DFT results

| crystal | symmetry | system | functional | remark | result | measured |
|---|---|---|---|---|---|---|
| Sc₂PdSi₂ (100) surface | P4/mbm, tetragonal | 9.5 Å film | LDA | - | mean density of states in a window of roughly ±0.2 eV centred on E_F 0.689 states/eV per atom | - |
| LaPdZn₂Si (100) surface | Imm2, orthorhombic | 8.5 Å film | r2SCAN | - | E_vac − E_F 3.4 eV | - |
| ZrRuI₆ | P31m, trigonal | - | PBEsol+DMFT | - | largest lasting magnetic moment of any d shell in the paramagnetic regime 0.045 μB; maximum equal-time d-shell moment 1.239 μB | - |
| ScHfZr₆ | P6̄m2, hexagonal | neutral Hf on the Zr site (site 2 of 2), 24-atom cell, from the pure elements | PET-OMat-S (machine-learned potential) | - | E_form 0.0 eV | - |
| V₅Al₂ | C2/m, monoclinic | - | PBEsol | - | formation enthalpy -0.1 eV per atom | - |
| Hf₂Zn | I4/mmm, tetragonal | - | HSE06 | - | mean density of states in a window of roughly ±0.4 eV centred on E_F 0.501 states/eV per atom | - |
| rhombohedral LaAlO₃ | - | Ru dopant on an Al site, 12.5% Ru | r2SCAN | doubtful: the run may have ended in a false, metastable or unconverged electronic or spin state | computed largest E_g near the Fermi energy 2.276 eV; computed highest occupied to lowest unoccupied eigenvalue gap 0.000 eV | undoped LaAlO3 (R-3c): band gap = 5.6 eV (single crystal, optical measurement) |
| Ag₄CuIn | Cm, monoclinic | neutral In vacancy defect (13-fold site), 36-atom cell | vdW-DF2 | - | mean density of states in a window of roughly ±0.4 eV centred on E_F 0.280 states/eV per atom | - |
| TaWN (101̄0) surface | P31m, trigonal | 9.0 Å film | HSE06 | doubtful: it includes the strain energy of another functional's geometry | surface formation energy 2.8 J/m2 | - |
| SrGa₂S₄ | Cccm, orthorhombic | As dopant on a S site (site 1 of 2), 1 in 32 | HSE06 | - | computed largest E_g near the Fermi energy 1.868 eV; computed highest occupied to lowest unoccupied eigenvalue gap 1.451 eV; total spin moment m_s of the cell 1 μB; max. atomic spin moment m_s 0.420 μB | undoped SrGa2S4 (orthorhombic, Fddd): band gap = 4.4 eV |
| WPdNi4 | F-43m | neutral W vacancy, 24-atom cell | MVS | - | mean density of states in a window of roughly ±0.4 eV centred on E_F 1.048 states/eV per atom | - |
| CaTl₂O₄ | Cmcm, orthorhombic | Ba dopant on a Ca site, 1 in 6 | MACE-MPA-0 (machine-learned potential) | - | substitutional energy 1.0 eV | - |